compound  symmetry  system  functional  remark  result  lab value
Mg2Y3Ag  P4/mmm  -  r2SCAN  -  electrical resistivity at 300 K 50 micro-ohm cm  -
vanadium gallium tin carbide V₄GaSnC₂  P6̄m2  -  HSE12  without LO-TO splitting  top zone-centre optical mode 684 cm⁻¹  -
Ti3Ir  Immm  -  HSE06  -  density of electronic states g(E) within roughly 0.2 eV on either side of the Fermi level 0.750 states/eV per atom; Fermi velocity averaged over the Fermi surface 3.533 10⁵ m/s  -
tetragonal SrC₂  I4/mmm  (001) in-plane biaxial strain of -1.5%  PBEsol  -  volume 18 Å³ per atom  unstrained SrC2 (I4/mmm): volume = 19.09 Å³/atom (diffraction)
B₂AsN  P4̄m2  -  PBEsol+D3(BJ)  -  mixing energy relative to BN and BAs in the F4̄3m structure 708.8 meV/atom  -
BaCa5Sr2Ta4O18  P-6  -  r2SCAN  -  theoretical electronic band gap 4.9 eV  -
Ti-Pt compound TiPt₅  Cmmm  -  MACE-MPA-0 (machine-learned potential)  -  Hill-averaged shear modulus GH 87.28 GPa; aggregate Young's modulus Y (VRH) 233.6 GPa; Voigt-Reuss-Hill Poisson ratio ν_VRH 0.338; vL (polycrystal) 4.411 km/s; polycrystalline transverse sound velocity 2.181 km/s; Debye temperature from elastic wave velocities 292.8 K  -
MgInGa4O8  F-43m  -  r2SCAN  -  E_f -2.0 eV/atom  -
Cs₂SeF₄Cl₂  I4/m  -  r2SCAN  doubtful  electron band mass 2.05 m_e  -
potassium zinc fluoride K₃ZnF₆  P1̄  -  PBEsol  -  E_f -2.4 eV/atom  -
Ga₅N₂As₃  R3m  -  r2SCAN  -  theoretical density 5.570 g/cm3; mean distance to the closest neighbouring atom 2.168 Å; lattice parameter a 3.696 Å; lattice constant c 45.48 Å; average of the 4 shortest interatomic distances from the As site 2.371 Å  -
Ba2Se3S  P1  -  PBEsol  -  K0 37 GPa  -
Mg2Zn2Se3Te  Pm  -  r2SCAN  -  min. optical phonon freq. at Γ (imag. as negative) 49.57 cm⁻¹  -
AlBN₂  P3m1  (0001) in-plane biaxial strain of -1%  PBEsol  without LO-TO splitting  top zone-centre optical mode 1022 cm⁻¹  -
MgZn3Se4  P-43m  -  HISS+SOC  -  K0 63 GPa  -
V-W-Rh-Pt compound VWRhPt  Pmmm  +3% shear, axes [100] and [001]  LDA  -  density of electronic states g(E) within roughly 0.2 eV on either side of the Fermi level 0.569 states/eV per atom; Fermi velocity averaged over the Fermi surface 5.661 10⁵ m/s  -
W-Ru-Pt compound W₂RuPt  P4/mmm  -  LDA  -  volume 14 Å³ per atom  -
ordered AlAs₀.₈Sb₀.₂  R3m  -  HSE06  doubtful: it includes the strain energy of another functional's geometry  E_f -0.5 eV/atom  -
AgInGeSe₄  I4̄  uniaxial [001] strain of +0.5%  HSE06  -  min. optical phonon freq. at Γ (imag. as negative) 46.99 cm⁻¹  -
Mg-Hf-Cu compound MgHfCu₄  F4̄3m  -  optPBE-vdW  -  Voigt-Reuss-Hill Poisson ratio ν_VRH 0.295; vL (polycrystal) 4.680 km/s; polycrystalline transverse sound velocity 2.522 km/s; Debye temperature from elastic wave velocities 342.4 K  -
potassium magnesium antimonide KMg₄Sb₃  R3̄m  (0001) in-plane biaxial strain of +3%, no out-of-plane cell relaxation  HSE06  -  theoretical minimum direct energy gap 1.093 eV; strain-induced change in total energy 14.90 meV/atom; average in-plane normal stress (+ tensile, − compressive) 2.431 GPa  -
ordered AuTe₀.₅S₁.₅  Cc  -  PBEsol  -  theoretical electronic band gap 0.7 eV  -
ordered Mg₂PtIn₀.₅Al₀.₅  P6̄m2  -  r2SCAN+SOC  -  density of electronic states g(E) within roughly 0.2 eV on either side of the Fermi level 0.301 states/eV per atom  -
rubidium lithium yttrium fluoride Rb₂LiYF₆  Fm3̄m  -  HSE06  -  volume 16 Å³ per atom  -
niobium phosphide NbP  Cmcm  -  HSEsol  -  theoretical electronic band gap 0.0 eV  NbP (non-centrosymmetric tetragonal, I41md): band gap = 0 eV (metallic, no gap)
sodium silver lithium antimonide Na₃AgLi₂Sb₂  P3m1  -  PBEsol  -  K0 29 GPa  -
HfPtSSe3  P3m1  at 1.5 GPa  rVV10  without LO-TO splitting  top zone-centre optical mode 287 cm⁻¹  -
potassium rubidium chromium hydride KRbCrH₅  Pmmm  -  r2SCAN  not the ground state; doubtful  electron band mass 0.77 m_e  -
Zn₂Hg₄TeSe₅  Cm  -  SevenNet-0 (machine-learned potential)  -  Debye temperature from elastic wave velocities 141.3 K  -
CdBeSSe  P-4m2  -  r2SCAN  -  theoretical density 4.626 g/cm3; mean distance to the closest neighbouring atom 2.301 Å; lattice parameter a 3.814 Å; lattice constant c 11.47 Å; average of the 4 shortest interatomic distances from the Be site 2.228 Å  -
sodium titanium fluoride Na₂TiF₆  P6̄2m  -  BLYP  -  volume 11 Å³ per atom  Na2TiF6 (P-3m1): volume = 13.93 Å³/atom (diffraction)
B₂NP  P4̄m2  -  WC  -  E_f -0.4 eV/atom  -